| formula | space group | observed | theory | result |
|---|---|---|---|---|
| La2MoO6 | R-3 | - | r²SCAN | density 6.10 g/cm³; energy above competing phases 158 meV/atom; cohesive energy 6.41 eV/atom |
| B2 lead selenide | - | PbSe (Fm-3m): volume 28.45 Å³/atom (120 K, diffraction) | r²SCAN+rVV10 | volume 26 Å³ per atom |